First-principles data

Crystal	Space group	Case	Method	Result	experiment
Ir1 Ni3 Si4	Pm, No. 6	-	DFT-PBE	ΔEf -0.55 eV/atom	-
Co2 Mn2 O9 Ta2	P-3c1, No. 165	-	PBE+U	total magnetic moment per atom 1.07 μ_B/atom	-
Nb3 O8 Ti1	Immm, No. 71	biaxially strained by -2% in the (001) plane	DFT-r2SCAN	atomic volume 11.1 Å^3/atom	-
Lu2 O5 Si1	P21/c, No. 14	-	DFT-PBE	shortest Si–X distance (X in the first shell) 1.629 Å; d_max from Si to its first coordination shell 1.679 Å	-
InGa3As2Sb2	Pm	-2% biaxial strain in the (001) plane	CHGNet 0.3.0+D3(BJ) (machine-learned potential)	atomic volume 26.5 Å^3/atom	-
pyrite-type NiS2	-	biaxially strained by +2% in the (001) plane	DFT-PBEsol	density 4.745 g cm⁻³; average distance from each atom to its closest neighbor 2.151 Å; shortest Ni–X distance (X in the first shell) 2.283 Å; d_max from Ni to its first coordination shell 2.370 Å; strain along the (001) plane normal -1.780 %	unstrained NiS2 (pyrite, Pa-3): density = 4.46 g/cm³
Mg1 O1	-	-	PET-OMat-S (machine-learned potential)	highest zone-center phonon frequency of the computed cell 550.6 cm-1	-
B1 Li1 S2	P3m1, No. 156	-	DFT (LDA)	atomic volume 14.3 Å^3/atom	-
stannite Cu2MnSnS4	I-42m, No. 121	-	DFT-PBE	a 5.513 Å; c-axis lattice parameter 10.89 Å; density 4.305 g cm⁻³; average distance from each atom to its closest neighbor 2.350 Å; shortest Cu–X distance (X in the first shell) 2.321 Å; d_max from Cu to its first coordination shell 2.321 Å	a = 5.517, c = 10.806 Å (single crystal, 300 K, single-crystal neutron diffraction), density = 4.32 g/cm³ (tetragonal, X-ray density)
C1 Si2	I-4m2, No. 119	-	WC	density of electronic states g(E) within roughly 0.2 eV on either side of the Fermi level 0.214 states/eV per atom	-
C	-	nanosheet, uniaxially strained in-plane by +2.4%, normal to a shortest lattice vector	DFT-PBE	strain-induced change in total energy 14.27 meV atom⁻¹; uniaxial membrane stress (negative in compression) 7.817 N/m	-
hexagonal FeS	P63/mmc, No. 194	in the FeSe lattice	PW91	total magnetic moment per atom 1.49 μ_B/atom	-